Within DFT (PBEsol), Nb3B4 (space group Immm) is found to have a mean atomic volume of 10.3 Å³ per atom. Experimentally, it has a volume of 10.97 Å³/atom (diffraction). CoCu$_{15}$ (space group P$\bar{6}$m2) was studied in PBEsol+DMFT, where its largest paramagnetic-state d-shell local moment at long times equals 0.924 Bohr magnetons, its max. instantaneous d moment equals 1.564 Bohr magnetons and its ratio of the quasiparticle effective mass to the band mass equals 1.506. Within PET-OMat-S (machine-learned potential), CaPt$_2$ZnSi (space group P4/nmm) is found to have a mean atomic volume of 18.3 Å³ per atom. Within DFT-LDA, CCl$_3$F$_3$Ge (space group C2/m) (on the lattice of CCl3F3Si) is found to have a calculated smallest direct gap of 4.626 eV. Within SOGGA11, Fe$_6$InSb (space group P4/mmm) is found to have a total magnetic moment per atom of 1.82 μB per atom. Within DFT (PBEsol), Sc$_2$P$_2$Se$_3$Te$_3$ (space group Pm) (at 4 GPa) is found to have a calculated band gap of 0.18 eV. La2Ni3MnGa4 (space group P-4m2) was studied in PET-OMat-S (machine-learned potential), where its K$_0$ equals 87 GPa. Within DFT (PBEsol), Nb3Ru2Mo3 (space group Immm) is found to have a Debye temperature derived from elastic moduli of 344.3 K. UFeGa5 (space group P4/mmm) was studied in r2SCAN meta-GGA (remark: doubtful: the run may have ended in a false, metastable or unconverged electronic or spin state), where its total magnetic moment per atom equals 0.16 μB per atom. Within DFT (PBEsol), Cs$_2$SH$_2$Br$_4$ (space group I4/mmm) is found to have a mean atomic volume of 31.1 Å³ per atom. Cd$_5$Zn$_2$S$_6$Se (space group R3m) was studied in HSE06 hybrid DFT, where its calculated smallest direct gap equals 2.171 eV. Within HSE12, NbCu3Al (space group Cmcm) (+1.5% uniaxial strain along [001]) is found to have a calculated band gap of 0.00 eV. Within r2SCAN meta-GGA, GdHgGa (space group P6$_3$/mmc) is found to have a density of states N(E) averaged over approximately E$_F$ ± 0.2 eV of 0.390 states/eV per atom, a spin polarization near E$_F$ of 2.22 % and a maximum site-projected spin moment of 6.942 Bohr magnetons. Within DFT (PBEsol), Ag$_3$AsS$_4$ (space group Pmn2$_1$) (remark: doubtful: the gap is so narrow that the bands may be inverted) is found to have a conduction-band effective mass of 0.08 m_0. Within DFT (PBEsol), BaLaPt$_4$ (space group F$\bar{4}$3m) is found to have a mean atomic volume of 19.8 Å³ per atom. Ca$_6$W$_2$N$_6$O (space group R$\bar{3}$) (at 6 GPa) was studied in DD-r2SCANH, where its calculated band gap equals 2.36 eV. Within SOGGA, AgZnInSe$_3$ (space group Cm) is found to have a formation energy per atom of -0.41 eV per atom. ScZn$_3$AlO$_6$ (space group R3m) (-0.75% biaxial strain in the (11-20) plane) was studied in DFT (PBEsol), where its mean atomic volume equals 11.1 Å³ per atom. FeTi2Ga2 (space group P4/mbm) was studied in DFT-LDA, where its density of states N(E) averaged over approximately E$_F$ ± 0.2 eV equals 0.614 states/eV per atom, its spin polarization near E$_F$ equals 0.20 %, its maximum site-projected spin moment equals 1.262 Bohr magnetons, its MAE per atom (> 0 for easy axis) equals 0.001 meV atom⁻¹, its K$_u$ equals 0.009 MJ/m³ and its m$_L$ (most magnetic element) equals 0.053 Bohr magnetons. Ni$_2$Co$_3$Ru$_5$ (space group Amm2) (Amm2 order with 50% unlike pairs) was studied in DFT (PBEsol), where its mean atomic volume equals 11.8 Å³ per atom. Sr$_3$RuS$_6$ (space group R$\bar{3}$c) was studied in AM05, where its calculated band gap equals 0.00 eV. Within rev-vdW-DF2, 1T-TaSe$_2$ (space group P$\bar{3}$m1) is found to have a mean atomic volume of 21.8 Å³ per atom. In experiments on TaSe2 (P63/mmc), the volume is 21.75 Å³/atom (diffraction). Pd$_2$Cu$_2$Sn (space group C2/m) (+1% biaxial strain in the (001) plane) was studied in DFT (PBEsol), where its calculated band gap equals 0.00 eV. Cd$_3$Zn$_3$Se$_5$Te (space group P3m1) was studied in DFT (PBEsol), where its mean atomic volume equals 26.2 Å³ per atom.